DFT results

Measurements on In0.5Ga0.5P (alloy, F-43m) at ambient pressure find a band gap of 1.9 eV (295 K). With LDA (VWN), we obtain for ordered In$_{0.5}$Ga$_{0.5}$P (space group P3m1) (P = 0.5 GPa) a calculated lowest direct band-gap energy E$_{dir}$ of 0.479 eV.
Calculations on Na2YInO4 (space group P2/m) with DFT-HSE06 yield a calculated lowest direct band-gap energy E$_{dir}$ of 4.228 eV, a G$_{H}$ of 57.26 GPa, an E$_{Hill}$ of 143.1 GPa, a ν$_{H}$ of 0.250, an aggregate compressional wave velocity V$_{P}$ of 5.877 km/s and a shear sound speed (polycrystalline) of 3.394 km/s.
Calculations on Ca2CdO3 (space group Immm) with MS2 yield a calculated lowest direct band-gap energy E$_{dir}$ of 2.839 eV.
When unstrained BeSe (zincblende, F-43m) is measured, the smallest direct gap is 5.5 eV (direct gap at zone centre). Calculations on zinc-blende BeSe (space group F$\bar{4}$3m) (biaxially strained by +2.4% in the (111) plane) with evGW0@r²SCAN yield a calculated lowest direct band-gap energy E$_{dir}$ of 5.604 eV.
Calculations on In$_{2}$TaNbO$_{8}$ (space group P2) with DFT-HSE06 yield a calculated lowest direct band-gap energy E$_{dir}$ of 5.163 eV.
In experiments on Sc2Se3 (Fddd), the band gap is 2.13 eV. Calculations on Sc$_{2}$Se$_{3}$ (space group P$\bar{3}$m1) with DFT (LDA) yield a calculated lowest direct band-gap energy E$_{dir}$ of 1.715 eV.
Calculations on V$_{2}$MoO$_{8}$ (space group Cmm2) (uniaxial [100] strain of -1%) with DD-r²SCANH yield a calculated lowest direct band-gap energy E$_{dir}$ of 3.143 eV.
With DFT-PBEsol, we obtain for TiSnS$_{4}$ (space group I$\bar{4}$) a calculated lowest direct band-gap energy E$_{dir}$ of 1.212 eV.
Calculations on ordered Mg$_{0.75}$Zn$_{0.25}$O (space group P$\bar{4}$3m) with WC yield a calculated lowest direct band-gap energy E$_{dir}$ of 2.695 eV.
With optB88-vdW, we obtain for Bi$_{2}$Sb$_{4}$O$_{8}$Te (space group P$\bar{1}$) a calculated lowest direct band-gap energy E$_{dir}$ of 1.644 eV.
With DFT-HSE06, we obtain for Cd$_{2}$Zn$_{3}$S$_{2}$Se$_{3}$ (space group R3m) (biaxially strained by +2% in the (11$\bar{2}$0) plane) a calculated lowest direct band-gap energy E$_{dir}$ of 1.532 eV, a total energy per atom referenced to zero strain of 6.421 meV per atom and a mean in-plane stress (negative in compression) of 2.116 GPa.
With DFT-PBEsol, we obtain for ordered In0.2Ga0.2Al0.6N (space group Imm2, #44) a calculated lowest direct band-gap energy E$_{dir}$ of 1.960 eV.
With DFT-HSE06, we obtain for Sr$_{3}$Sc$_{2}$O$_{5}$Se (space group P4/mmm) (in the unit cell of Sr$_{3}$Sc$_{2}$O$_{5}$Te) a calculated lowest direct band-gap energy E$_{dir}$ of 3.908 eV.
Calculations on Ca2SnTe3 (space group P-3m1) with DFT (LDA) yield a calculated lowest direct band-gap energy E$_{dir}$ of 1.166 eV.
Experiment gives unstrained Ga2O3 (α (corundum), R-3c) a smallest direct gap of 5.3 eV. Calculations on alpha-Ga$_{2}$O$_{3}$ (space group R$\bar{3}$c) (biaxially strained by -1.2% in the (10$\bar{1}$0) plane) with HISS yield a calculated lowest direct band-gap energy E$_{dir}$ of 6.190 eV.
Measurements on unstrained TeO2 (alpha-TeO2 (paratellurite), P41212) find a smallest direct gap of 3.79 eV (powder, diffuse reflectance spectroscopy). Calculations on TeO$_{2}$ (space group Fdd2) (uniaxial [010] strain of -1%) with DFT-HSE06 yield a calculated lowest direct band-gap energy E$_{dir}$ of 5.367 eV, a total energy per atom referenced to zero strain of 0.613 meV per atom and a uniaxial stress (tension positive) of -1.174 GPa.
With TASK, we obtain for Al4Te3SeAt4 (space group P1) (at 1 GPa) a calculated lowest direct band-gap energy E$_{dir}$ of 2.405 eV.
When PbS0.5Se0.5 (alloy, Fm-3m) at ambient pressure is measured, the band gap is 0.33 eV (300 K). With DFT-HSE06, we obtain for ordered PbS$_{0.5}$Se$_{0.5}$ (space group I4$_{1}$/amd) (P = 3 GPa) a calculated lowest direct band-gap energy E$_{dir}$ of 0.590 eV.
Calculations on BaBeAsH (space group P3m1) with DFT-r2SCAN yield a calculated lowest direct band-gap energy E$_{dir}$ of 2.425 eV.
Calculations on RbKCdTe$_{2}$ (space group I$\bar{4}$m2) with DD-r²SCANH yield a calculated lowest direct band-gap energy E$_{dir}$ of 1.673 eV.
Calculations on B2 BaTe (P = 1.5 GPa) with DFT-HSE06 yield a calculated lowest direct band-gap energy E$_{dir}$ of 1.689 eV.
With HSE12s, we obtain for Ba$_{3}$TaN$_{3}$ (space group Cmcm) a calculated lowest direct band-gap energy E$_{dir}$ of 1.040 eV.
Calculations on ordered Mg$_{0.8}$Zn$_{0.2}$O (space group I4/m) (biaxially strained by +1.5% in the (100) plane) with DFT-PBEsol yield a calculated lowest direct band-gap energy E$_{dir}$ of 3.648 eV.
Calculations on MgCdZn$_{3}$Se$_{5}$ (space group R3m) (in the unit cell of MgCdZn$_{3}$S$_{5}$) with DD-RSH-CAM yield a calculated lowest direct band-gap energy E$_{dir}$ of 3.131 eV.